Simulation summary

LaS (Pm-3m) was studied in r2SCAN, where its volume equals 23.1 Å³/atom. In the lab, LaS (Fm-3m) shows a volume of 25.08 Å³/atom (diffraction).

a hole polaron in MgO strained by +1% and −3% was studied in our DFT code (PBEsol+U), where its E_ST equals 0.243 eV, its migration barrier equals 0.399 eV and its optical ionization energy equals 1.82 eV.

Within our DFT code (PBE), OV⁰ in 3C-SiC with cap Ge+Ge and back C at (−2, −2, −2)% strain is found to have a zero-phonon line of 1.384 eV, a HR parameter S of 1.69 and a spontaneous emission lifetime of 25.2 ns.

Within VASP (PBEsol with hybrid band edges), CuI grown in a hydrogen ambient (10^0 bar, 350 °C, anion share 0.9) with Li at a doping level of 10^15.5 cm⁻³ (remark: hydrogen from H2 or its compound with the anion, whichever gives it the lower chemical potential) is found to have a log10 of the p-type carrier density in 1/cm³ of 19.34, a log10 of the compensating charge density in cm⁻³ of 17.98, a decimal logarithm of the solubility in atoms per cubic centimetre of 21.44 and a chemical-potential supersaturation of -0.734 eV.

Within r²SCAN+rVV10, a strontium zinc oxide(011) slab (Pnma) is found to have a surface formation energy of 1.40 J m-2.

Within r2SCAN, Sr3InP3 (Pnma) is found to have a total magnetic moment per atom of 0.00 μB/atom.

Within VASP (PBEsol with hybrid band edges), SnS doped with sodium (10^19 cm⁻³) and antimony (10^20.4 cm⁻³) and annealed at 275 °C following growth at 700 °C in 10^−2.5 bar of hydrogen with anion share 1 (remark: hydrogen from H2 or its compound with the anion, whichever gives it the lower chemical potential) is found to have a log10 of the p-type carrier density in 1/cm³ of 19.65, an acceptor level measured from the valence-band edge of 0.00140 eV, a decimal logarithm of the solubility in atoms per cubic centimetre of 20.74 and a chemical-potential supersaturation of -0.0882 eV.

The (0001) surface of rhombohedral Al4C3 (R-3m) was studied in r2SCAN, where its IP equals 4.13 eV.

Within PBE, V7Pt (Pm-3) is found to have a volume of 13.8 Å³/atom.

Within r2SCAN, SrThN2 (R-3m) is found to have a calculated E_g of 1.23 eV.

Within r2SCAN, DyIrSn (P-62m) is found to have a volume of 21.0 Å³/atom.

Within r2SCAN, Na2CdCl4 (Pbam) is found to have a volume of 23.6 Å³/atom.

The (110) surface of NaPb3 (Pm-3m) was studied in r²SCAN+rVV10, where its work function equals 3.76 eV.

MoS2: monolayer MoS2 with 1 Ni and 3 O added, structure 9f0165 was studied in our DFT code (PBEsol), where its energy relative to the initial configuration equals -4.25 eV.

Hg1201 (P4/mmm) was studied in r2SCAN, where its enthalpy of formation equals -1.83 eV per atom.

CsTl2F3 (P21/m) was studied in r²SCAN+rVV10, where its volume equals 23.6 Å³/atom.

Within r2SCAN, hcp hafnium is found to have an enthalpy of formation of 0.00 eV per atom.

Within r²SCAN+rVV10, Zn(OH)2·H2O (P21/m) is found to have a total magnetic moment per atom of 0.00 μB/atom.

CsY2Ga6 (P6/mmm) was studied in PBE, where its theoretical density equals 5.33 g/cm^3, its energy relative to competing phases equals 50 meV per atom, its E_coh equals 3.21 eV per atom and its density of states at the Fermi level equals 0.55 per eV per atom.

Within r²SCAN+rVV10, LaSnI (R-3m) is found to have an enthalpy of formation of -1.15 eV per atom.

Ba4ScRh5 (Cmmm) was studied in r2SCAN, where its theoretical density equals 6.57 g/cm^3, its energy relative to competing phases equals 131 meV per atom, its E_coh equals 4.20 eV per atom and its density of states at the Fermi level equals 0.58 per eV per atom.

Within our DFT code (r²SCAN), sodium-doped Cu2O with a dopant concentration of 10^18 cm⁻³, grown at 750 °C and anion share 0.8 is found to have a log10 of the compensating charge density in cm⁻³ of 15.15.

arsenic-doped ZnTe with a dopant concentration of 10^19.45 cm⁻³, grown at 1000 °C and anion share 0.15 was studied in VASP (PBEsol with hybrid band edges), where its log10 of the p-type carrier density in 1/cm³ equals 19.40, its acceptor level measured from the valence-band edge equals 0.0495 eV, its log10 of the compensating charge density in cm⁻³ equals 18.51 and its chemical-potential supersaturation equals -0.0936 eV.

Within r²SCAN+rVV10, the (0001) surface of BiI3 (P-31m) is found to have an electron affinity calculated with the slab's functional of 3.93 eV and an IP from the functional used for the slab of 6.38 eV. In experiments on BiI3 (R-3), the ionisation energy is 6.3 eV (film, ultraviolet photoelectron spectroscopy).

the oxygen-bridged dimer H–Si(O)–O–Si–NH2 was studied in PBE, where its strain and steric energy equals 0.63 eV per dimer and its ionisation potential equals 4.67 eV.

aluminium oxyfluoride (Pmmn) was studied in r²SCAN+D4, where its theoretical density equals 3.50 g/cm^3 and its energy relative to competing phases equals 74 meV per atom.

Within our DFT code (r²SCAN), sodium-doped SnSe with a dopant concentration of 10^19.6 cm⁻³, grown at 700 °C and anion share 1 is found to have a log10 of the p-type carrier density in 1/cm³ of 20.41, an acceptor level measured from the valence-band edge of 0.00104 eV, a log10 of the compensating charge density in cm⁻³ of 15.81 and a chemical-potential supersaturation of -0.308 eV.

CsScF3 (R-3m) was studied in r²SCAN+rVV10, where its total magnetic moment per atom equals 0.00 μB/atom.

Sr2ScSn2 (P4/mbm) was studied in r2SCAN, where its enthalpy of formation equals -0.66 eV per atom.

Within r2SCAN, Na2TaNbO6 (R3) is found to have an enthalpy of formation of -2.83 eV per atom.

Within r²SCAN+rVV10, a LiMgPdSb(100) slab (F-43m) is found to have a work function of 4.00 eV.

CeEuRu6B4 (Pmmm) was studied in r2SCAN, where its total magnetic moment per atom equals 0.50 μB/atom.